Calculated properties

PET-MAD-S 1.6 (machine-learned potential) run on monoclinic KLiNb2O6 (C2), biaxial ε∥ = +2.4%, (001) plane finished: average volume per atom = 14.5 Å3/atom
PET-MAD-S 1.6 (machine-learned potential) run on monoclinic SnSi5 (P2_1/m), biaxial ε∥ = -2%, (001) plane finished: average volume per atom = 21.7 Å3/atom
r²SCAN run on fluorite-type CoSi2 (Fm-3m), at a pressure of 6 GPa finished: average volume per atom = 12.2 Å3/atom; vs experiment: CoSi2 (Fm-3m) at ambient pressure: volume 12.87 Å³/atom (diffraction)
GGA-PBEsol run on monoclinic Ni4SiGe3 (Pm), at a pressure of 6 GPa finished: average volume per atom = 12.4 Å3/atom
rev-vdW-DF2 run on SnGeSSe (Pmc21), -1% biaxial strain in the (001) plane finished: average volume per atom = 23.8 Å3/atom
rigid-ion Morse (force field) run on tetragonal SrSnO3, biaxial ε∥ = +3%, (100) plane finished: average volume per atom = 13.9 Å3/atom; vs experiment: unstrained SrSnO3 (Pnma): volume 13.13 Å³/atom (diffraction)
GGA-PBE run on orthorhombic MgSnO2 (Imma), Imm2-ordered finished: average volume per atom = 18.1 Å3/atom
MEAM (force field) run on rhombohedral Pt2Cu3 (R-3m), biaxial ε∥ = -1%, (11-20) plane finished: average volume per atom = 13.3 Å3/atom
PET-OMAD-S+D3(BJ) (machine-learned potential) run on tetragonal Cu2CaSnSe4 (I-42m) (remark: doubtful: it relaxed to a cell whose proportions differ from the given one's by over 8%) finished: average volume per atom = 24.0 Å3/atom
rev-vdW-DF2 run on WMo3Te8 (P-6m2), +3% uniaxial strain along [0001] finished: average volume per atom = 26.0 Å3/atom
r²SCAN run on tetragonal Li2IBr (P4/mmm) finished: average volume per atom = 24.3 Å3/atom
PET-OMAD-S+D3(BJ) (machine-learned potential) run on trigonal Sc2GaAlN4 (P3m1), biaxial ε∥ = -2%, (0001) plane finished: average volume per atom = 12.0 Å3/atom
GGA-PBE run on HfZr3N4 (Pm-3m) finished: average volume per atom = 12.0 Å3/atom
MACE-MPA-0 (machine-learned potential) run on NiCuAl6 (P-6m2) finished: average volume per atom = 15.1 Å3/atom
DFT-LDA run on PtPdSi2 (P21/m) finished: average volume per atom = 14.6 Å3/atom
GFN1-xTB (tight binding) run on orthorhombic WMo3S8 (Imm2), -2% [001] uniaxial strain (remark: doubtful: it relaxed to a cell whose proportions differ from the given one's by over 8%) finished: average volume per atom = 17.3 Å3/atom
rigid-ion Morse (force field) run on Al2O3 (R3m) finished: average volume per atom = 8.8 Å3/atom; vs experiment: Al2O3 (R-3c): volume 8.47 Å³/atom (300 K, diffraction)
GGA-PBE run on tetragonal WMoO6 (P4mm), biaxial ε∥ = -1.2%, (001) plane finished: average volume per atom = 14.4 Å3/atom
SCAN run on hexagonal ZrN (P6_3/mmc) finished: average volume per atom = 12.0 Å3/atom; vs experiment: ZrN (Fm-3m): volume 11.99 Å³/atom (diffraction)
GGA-PBEsol run on trigonal Bi2Se (P-3m1), biaxial ε∥ = -1.2%, (10-10) plane finished: average volume per atom = 29.7 Å3/atom
RPBE run on altaite (PbTe), at a pressure of 6 GPa finished: average volume per atom = 32.2 Å3/atom; vs experiment: PbTe (Fm-3m) at ambient pressure: volume 33.61 Å³/atom (298 K, diffraction)
PBEsol+D3(BJ) run on trigonal In2CS (P3m1), biaxial ε∥ = +1%, (0001) plane finished: average volume per atom = 20.3 Å3/atom
r²SCAN run on tetragonal Sr2FeNbO6 (P4/mmm) (remark: not the ground state) finished: average volume per atom = 12.6 Å3/atom
PET-OMat-S+D3(BJ) (machine-learned potential) run on trigonal HfTiS4 (P-3m1), biaxial ε∥ = +1%, (0001) plane finished: average volume per atom = 20.3 Å3/atom